Computed values

GdCl in R-3m / r²SCAN / volume 30 Å³/atom
KVO$_{3}$ (potassium vanadium oxide) in Pbcm / r2SCAN+rVV10 / bulk modulus 37 GPa [expt.: bulk modulus 84.7 GPa (single crystal, linear P-V fit, diamond-anvil single-crystal XRD)]
CeOs4B4 in P42/nmc / r²SCAN / density 14.52 g/cm³ / energy above competing phases 113 meV/atom / cohesive energy 7.16 eV/atom / states at Fermi level 0.26 per eV per atom
LaTc$_{3}$Si$_{2}$ (lanthanum technetium silicide) in P6/mmm / r²SCAN / magnetic moment 0.3 μB/atom
Cs$_{3}$NiO$_{2}$(O$_{2}$)$_{2}$ in P-1 / r2SCAN+U / density 3.98 g/cm³ / energy above competing phases 17 meV/atom
CoNbF$_{6}$ (cobalt niobium fluoride) in P-1 / r2SCAN+U / density 4.00 g/cm³ / energy above competing phases 39 meV/atom
M'-YTaO$_{4}$ / r2SCANh / formation energy -3.6 eV/atom [expt.: formation enthalpy -2067 kJ/mol (M' monoclinic, powder, 298 K, oxide melt solution calorimetry with literature oxide enthalpies)]
intermetallic Mo$_{3}$Ni$_{6}$Cu in Pmmm / PBE / formation energy 0.0 eV/atom
orthorhombic K1 Mn1 O2 in Pmn2<sub>1</sub>, no. 31 / r2SCAN+rVV10 / volume 13 Å³/atom
Sb$_{2}$O$_{3}$ in Fd-3m / r2SCAN+D3 / density 5.63 g/cm³ / energy above competing phases -34 meV/atom [expt.: density 5.58 g/cm³ (senarmontite)]
CaBePH in P3m1 / r2SCAN+rVV10 / formation energy -0.9 eV/atom
KCu$_{2}$Cl$_{3}$ (potassium copper chloride) in Cmcm / r²SCAN / computed band gap 2.3 eV
K$_{6}$LaSb$_{3}$ (potassium lanthanum antimonide) in Cmc2$_{1}$ / r2SCAN+rVV10 / volume 39 Å³/atom
Mn$_{5}$O$_{8}$ (manganese oxide) in C2/m / HSE06 / volume 10 Å³/atom [expt.: volume 10.42 Å³/atom (diffraction)]
RaSr2TeO6 in Imm2 / r²SCAN / formation energy -2.5 eV/atom
Tl3AsSe3 in R3m / HSEsol / volume 29 Å³/atom [expt.: volume 28.50 Å³/atom (diffraction)]
LiAgCrF$_{6}$ (lithium silver chromium fluoride) in C2 / r2SCAN+U / formation energy -2.5 eV/atom
KZrSe$_{2}$ (potassium zirconium selenide) in R-3m / HSE06 / volume 25 Å³/atom
MoBr$_{2}$Cl$_{4}$ in C2/m / HSEsol / computed least direct gap 1.41 eV / density 3.42 g/cm³ / energy above competing phases 63 meV/atom
SrBeVN$_{3}$ (strontium beryllium vanadium nitride) in Cc / a learned potential, on a structure that the potential relaxed and DFT didn't / volume by a learned potential, on a structure that it relaxed and DFT didn't 11.87 Å³ per atom / formation energy by a learned potential, on a structure that it relaxed and DFT didn't -1.021 eV per atom / energy above rivals by a learned potential, on a structure that it relaxed and DFT didn't 111 meV per atom
LaPO4 in P6222 / PBEsol, at 300 K with vibrations / volume at 300 K with vibrations by PBEsol 16.16 Å³ per atom [expt.: LaPO4 (P21/c): volume 12.79 Å³/atom (diffraction)]
BaAg$_{2}$GeS$_{4}$ in I222 / r²SCAN / volume 24 Å³/atom [expt.: BaAg2GeS4 (I-42m): volume 23.36 Å³/atom (diffraction)]
Pb$_{2}$O$_{3}$ (lead oxide) in P6$_{3}$ / HSE06 / computed least direct gap 2.30 eV
cubic CsSnBr$_{3}$ / r²SCAN / electronic permittivity by r2SCAN 6.82
xenotime YPO$_{4}$ / DD-RSH-CAM with spin-orbit coupling / computed excess of the least direct gap over the band gap by DD-RSH-CAM 0.03 eV
RbAuSe$_{2}$ (rubidium gold selenide) in P4/mbm / DD-r2SCANH with spin-orbit coupling / excess of the least direct gap over the band gap by DD-r2SCANH 0.34 eV
Sm$_{2}$CrN$_{3}$ (samarium chromium nitride) in Immm / PBE / density 7.91 g/cm³ / energy above competing phases 27 meV/atom / states at Fermi level 0.42 per eV per atom
ScZrSi$_{2}$ (scandium zirconium silicide) in P2$_{1}$/m / r²SCAN / magnetic moment 0.0 μB/atom
Cu3AlS4 in I-42m / derived from the RPA on formation and cohesion (on PBEsol's orbitals) / formation energy per S atom by the RPA -1.15 eV
KCuTe (potassium copper telluride) in P6$_{3}$/mmc / HSEsol / formation energy -0.7 eV/atom
PaO2F in Pnma / r²SCAN / bulk modulus 166 GPa
KCuMnF$_{6}$ (potassium copper manganese fluoride) in P-42$_{1}$m / PBE / magnetic moment 0.0 μB/atom